Crystal, Space group, System, Theory, Remark, Result, observed
cubic perovskite KNiF₃, -, +0.8% isotropic strain within the (001) plane, CHGNet 0.3.0+D3(BJ) (machine-learned potential), -, lowest optical phonon at the zone centre (negative if imaginary) 107.0 cm⁻¹, -
calcite CaCO₃, -, at a pressure of 4 GPa, GGA-PBEsol, -, lowest optical phonon at the zone centre (negative if imaginary) 68.36 cm⁻¹; mean electronic relative permittivity 2.851; long-wavelength refractive index (mean over directions) 1.688; birefringence (extraordinary less ordinary index) -0.200, "CaCO3 (R-3c) at ambient pressure: electronic permittivity 2.63 (in the basal plane, infrared reflectance), refractive index 1.59 (powder, mean index); CaCO3 (calcite, R-3c) at ambient pressure: size of the birefringence 0.17 (at 589 nm)"
ordered In₀.₂₅Ga₀.₂₅Al₀.₅P, No. 115, -, GFN1-xTB (tight binding), -, lowest optical phonon at the zone centre (negative if imaginary) 59.89 cm⁻¹, -
rhombohedral LaAlO₃, -, +2% isotropic strain within the (112̄0) plane, GGA-PBEsol, -, lowest optical phonon at the zone centre (negative if imaginary) -60.40 cm⁻¹; mean electronic relative permittivity 4.753; long-wavelength refractive index (mean over directions) 2.180, "unstrained LaAlO3 (R-3c): refractive index 2 (single crystal, at 611 nm); unstrained LaAlO3 (perovskite, R-3c): electronic permittivity 4.51 (single crystal, FTIR reflectivity with factorized TO-LO fit)"
cubic SrTiO₃, No. 221, "biaxially strained by +1.6% in the (001) plane, cell otherwise fixed", LDA, -, lowest optical phonon at the zone centre (negative if imaginary) -137.1 cm⁻¹; mean electronic relative permittivity 6.445, unstrained SrTiO3 (Pm-3m): electronic permittivity 6.2 (from n squared)
O9 Pb3 Sn1 Ti2, No. 8, -, LDA, -, lowest optical phonon at the zone centre (negative if imaginary) -44.86 cm⁻¹, -
VZr2CN2, P3m1, -, PET-OMat-S (machine-learned potential), -, lowest optical phonon at the zone centre (negative if imaginary) 125.6 cm⁻¹, -
ordered Cd₀.₅Zn₀.₅Te, No. 160, -, LDA, -, lowest optical phonon at the zone centre (negative if imaginary) 32.46 cm⁻¹, -
Re3 S3 Sb2, No. 189, -, PET-OMAD-S (machine-learned potential), -, lowest optical phonon at the zone centre (negative if imaginary) 88.53 cm⁻¹, -
C6 Si5 Zr1, No. 157, -, GGA-PBE, -, lowest optical phonon at the zone centre (negative if imaginary) 165.6 cm⁻¹; mean electronic relative permittivity 9.106; long-wavelength refractive index (mean over directions) 3.018, -
NaO3F, P213, -, SevenNet-l3i5 (machine-learned potential), -, lowest optical phonon at the zone centre (negative if imaginary) -78.22 cm⁻¹, -
K2 O3 Te1, No. 147, -, GGA-PBEsol, -, lowest optical phonon at the zone centre (negative if imaginary) 69.00 cm⁻¹; mean electronic relative permittivity 2.910; long-wavelength refractive index (mean over directions) 1.706, -
Li2BiCl5, I4/m, -, SevenNet-l3i5+D3(BJ) (machine-learned potential), -, lowest optical phonon at the zone centre (negative if imaginary) -95.27 cm⁻¹, -
Ru2 Ta1 Ti1, No. 123, at a pressure of 2 GPa, r²SCAN, -, lowest optical phonon at the zone centre (negative if imaginary) 134.2 cm⁻¹, -
O3 Pb1 Ti1, No. 38, "biaxially strained by +1.5% in the (001) plane, cell otherwise fixed", SevenNet-l3i5 (machine-learned potential), -, lowest optical phonon at the zone centre (negative if imaginary) 48.60 cm⁻¹, -
ordered Sc₀.₅In₀.₅N, No. 166, -, r²SCAN, -, lowest optical phonon at the zone centre (negative if imaginary) 104.7 cm⁻¹, -
ordered Ta₀.₅Nb₀.₅VO₅, No. 6, -2.4% isotropic strain within the (100) plane, r²SCAN, -, lowest optical phonon at the zone centre (negative if imaginary) 32.47 cm⁻¹; mean electronic relative permittivity 4.835; long-wavelength refractive index (mean over directions) 2.199, -
Pb3In2O6, I4/mmm, -, r²SCAN, -, lowest optical phonon at the zone centre (negative if imaginary) -138.1 cm⁻¹, -
Cd1 Hg1 S3 Zn1, No. 156, -, PET-OMat-S (machine-learned potential), -, lowest optical phonon at the zone centre (negative if imaginary) 29.42 cm⁻¹, -
NiAs-type MgSe, -, -, GGA-PBEsol, -, lowest optical phonon at the zone centre (negative if imaginary) 125.8 cm⁻¹; mean electronic relative permittivity 6.710; long-wavelength refractive index (mean over directions) 2.591; birefringence (extraordinary less ordinary index) 0.000, "MgSe (rock salt, Fm-3m): refractive index 2.44 (at 589 nm); MgSe (rock-salt, Fm-3m): electronic permittivity 5.95"
Sc2Ru3Co3C2, P-4m2, -, GGA-PBE, -, lowest optical phonon at the zone centre (negative if imaginary) 115.4 cm⁻¹, -
AuGaSi, F-43m, -, RPBE, -, lowest optical phonon at the zone centre (negative if imaginary) 74.00 cm⁻¹, -
Mo1 S8 Sn1 W2, No. 156, -, GFN1-xTB (tight binding), doubtful: it relaxed to a cell whose proportions differ from the given one's by over 8%, lowest optical phonon at the zone centre (negative if imaginary) 12.99 cm⁻¹, -
GaAlN2, Pmc21, -, GGA-PBEsol, -, lowest optical phonon at the zone centre (negative if imaginary) 140.1 cm⁻¹; mean electronic relative permittivity 5.125; long-wavelength refractive index (mean over directions) 2.264, "Al0.5Ga0.5N (alloy, P63mc): electronic permittivity 4.4 (film, in the basal plane, infrared ellipsometry)"
Al3 Ir1, No. 221, -, PET-MAD-S 1.6 (machine-learned potential), -, lowest optical phonon at the zone centre (negative if imaginary) 131.1 cm⁻¹, -
Mo4S5Se3, P3m1, -, PBE+D3(BJ), -, lowest optical phonon at the zone centre (negative if imaginary) 21.49 cm⁻¹, -
ordered Sc₀.₅Al₀.₅N, No. 123, -, GGA-PBEsol, -, lowest optical phonon at the zone centre (negative if imaginary) 193.0 cm⁻¹, -
TiSiC2, P3m1, +1.6% biaxial strain in the (11-20) plane, GGA-PBEsol, -, lowest optical phonon at the zone centre (negative if imaginary) 194.5 cm⁻¹, -
Ba2 O6 Sn1 Ti1, No. 225, "biaxially strained by +2% in the (001) plane, cell otherwise fixed", PET-OMat-S+D3(BJ) (machine-learned potential), -, lowest optical phonon at the zone centre (negative if imaginary) 112.1 cm⁻¹, -
Ba3 Hf1 O9 Sn2, No. 65, -, SevenNet-l3i5 (machine-learned potential), -, lowest optical phonon at the zone centre (negative if imaginary) 80.95 cm⁻¹, -
WZ GaAs, -, "biaxially strained by +2% in the (101̄0) plane, cell otherwise fixed", Tersoff (force field), -, lowest optical phonon at the zone centre (negative if imaginary) 92.92 cm⁻¹, -
ordered Sb₂S₁.₅Se₀.₅Te, -, "2D slab, uniaxial strain of +1% parallel to the shortest primitive vector", PET-OMat-S (machine-learned potential), -, lowest optical phonon at the zone centre (negative if imaginary) 10.68 cm⁻¹, -